| compound | symmetry | case | functional | remark | valence band maximum below the vacuum level [eV] | measured |
|---|---|---|---|---|---|---|
| (010) monoclinic Ga3Al2NP4 surface | Cm | thickness t = 7.5 Å | rMS-RPBEl | - | 5.55 | - |
| (010) monoclinic alumina surface | P21/c | thickness t = 6.0 Å | DFT-PBEsol | - | 7.55 | - |
| (11-20) trigonal SrSnTeO6 surface | P312 | thickness t = 8.0 Å | rVV10 | - | 6.87 | - |
| (100) monoclinic Ba2ThAg2Se5 surface | C2/m | thickness t = 12.7 Å | r²SCAN+D3(BJ) | - | 4.58 | - |
| K2Mg2Si2O7 | P-31m | (10-10) surface, 8.8 Å film | r²SCAN+rVV10 | - | 4.44 | - |
| MoTlOCl4 | - | P-for-O substitution in a sheet, sublattice concentration 1/4 | DFT-HSE06 | - | 7.34 | - |
| (001) tetragonal lithium oxide surface | P42/mnm | thickness t = 4.6 Å | DFT (LDA) | - | 5.01 | - |
| Cd2In2O5 | R3m | (11-20) surface, 5.3 Å film | DFT-HSE06 | - | 6.14 | - |
| (100) tetragonal PdTl2Br2Cl4 surface | I4/mmm | thickness t = 10.4 Å | mTASK | - | 7.36 | - |
| monoclinic Bi5SbS3Te6 | Cm | 2D sheet, 1L | HSE06+D3(BJ) | doubtful | 5.47 | - |
| (110) monoclinic Sr2SnS3 surface | C2/c | thickness t = 10.8 Å | DFT-HSE06 | - | 4.39 | - |
| Mg2PbS3 | - | (11-20) film, about 8 Å thick (on the ordered crystal's own axes) | HSE03 | - | 5.13 | - |
| CaAgAsO4 | I-4 | (100) surface, 5.6 Å film | DFT-r2SCAN | - | 6.58 | - |
| (110) monoclinic OsRuP4 surface | P2/m | thickness t = 5.0 Å | vdW-DF-cx | - | 4.75 | - |
| orthorhombic Cr2Se2ClI | Pmm2 | 2D sheet, thickness of 2 layers | MS-B86bl | doubtful | 6.14 | - |
| orthorhombic ZrGeSSe3 | Cmc21 | 2D sheet, thickness of 2 layers | rVV10 | - | 5.19 | - |
| (010) monoclinic InGa4AlSb6 surface | Cm | thickness t = 6.5 Å | DFT-PBEsol | - | 4.99 | - |
| (100) orthorhombic strontium peroxide surface | Cmcm | thickness t = 12.9 Å | r²SCAN+D3(BJ) | - | 4.29 | - |
| PbSbO2I | Cmcm | (100) surface, 8.6 Å film | DFT-r2SCAN | - | 6.02 | - |
| (001) orthorhombic Ra2PdO3 surface | Immm | thickness t = 13.5 Å | DFT-HSE06 | doubtful: this k-mesh is coarse for a metal | 2.94 | - |
| ceria (CeO2) | - | (111) facet, thickness t = 6.2 Å | DFT-PBEsol | - | 6.25 | CeO2 (Fm-3m): ionisation energy 7.55 eV (film, (111) face, photoelectron spectroscopy) |
| (11-20) trigonal LiRaFeF6 surface | P312 | thickness t = 10.6 Å | r²SCAN+rVV10 | - | 7.54 | - |
| (010) orthorhombic FrLi2As surface | Pmmn | thickness t = 7.0 Å | r²SCAN+D3(BJ)+SOC | - | 2.76 | - |
| ScSe2 | C2/m | (001) surface, 20.9 Å film | BLYP | - | 4.81 | - |
| (110) monoclinic Lu2Zr2O7 surface | C2/m | thickness t = 16.3 Å | DFT-r2SCAN | - | 6.81 | - |
| (100) orthorhombic ordered Hg0.5Zn0.5Se surface | Pna21 | thickness t = 7.2 Å | DFT-HSE06 | - | 6.08 | - |
| monoclinic HfSn2PtSe8 | Cm | 2D sheet, thickness of 2 layers | rVV10 | - | 5.79 | - |
| (110) tetragonal ordered In0.5Ga0.5Bi surface | I-42d | thickness t = 4.6 Å | DFT (LDA) | - | 4.47 | - |
| CdCl2 | R-3m | sheet, 3 layers | DFT (LDA) | - | 7.85 | - |
| monoclinic Zr2Sn3S7Se3 | Cm | 2D sheet, 1L | r²SCAN+rVV10 | - | 6.54 | - |
| (010) monoclinic ZnSnAsSb surface | Cc | thickness t = 12.9 Å | DFT-HSE06 | - | 5.03 | - |
| (100) orthorhombic Cd2OSe surface | Pnma | thickness t = 6.0 Å | DFT-PBEsol | - | 4.96 | - |